First-principles data

| formula | space group | case | functional | atomic volume [Å³ per atom] | measured |
|---|---|---|---|---|---|
| AlFe$_2$Ti | P4/mmm, no. 123 | (100) plane strained biaxially by -1.5% | r2SCAN | 12 | - |
| antiperovskite Ca3SnO | Pm-3m | -1.5% biaxial strain in the (110) plane | PBE0 | 22 | unstrained Ca3SnO (Pm-3m): volume 22.59 Å³/atom (diffraction) |
| Ni$_5$Co$_7$ | Pmm2, no. 25 | +3% uniaxial strain parallel to [001] | PBEsol | 10 | - |
| 1T-MoS2 | P-3m1 | at 1 GPa | HSE06+D3(BJ) | 16 | MoS2 (R3m) at ambient pressure: volume 17.73 Å³/atom (diffraction) |
| C$_6$H$_8$N$_2$O$_2$ | P2$_1$/c, no. 14 | (010) plane strained biaxially by -1% | rVV10 | 8 | unstrained C6H8N2O2 (P21/c): volume 8.64 Å³/atom (173 K, diffraction) |
| CoVGe | P6$_3$mc, no. 186 | - | PET-OMat-S (machine-learned potential) | 13 | - |
| delafossite cuprous aluminate | R-3m, no. 166 | +3% uniaxial strain parallel to [1-100] | PET-OMAD-S+D3(BJ) (machine-learned potential) | 10 | unstrained CuAlO2 (R-3m): volume 10.04 Å³/atom (diffraction) |
| Nb6ZnBi2 | P-62m | - | PET-MAD-S 1.6 (machine-learned potential) | 20 | - |
| VHf$_2$ | C2/m, no. 12 | - | HSE06 | 20 | - |
| AlGa$_3$Se$_3$S | P3m1, no. 156 | pressure: 4.5 GPa | rev-vdW-DF2 | 22 | - |
| Pt$_2$VS$_6$ | R-3, no. 148 | ferromagnetically ordered | rVV10 | 19 | - |
| laitakarite (Bi$_4$Se$_3$) | - | (10-10) plane strained biaxially by -1% | r2SCAN+D3(BJ) | 30 | unstrained Bi4Se3 (R-3m): volume 30.08 Å³/atom (diffraction) |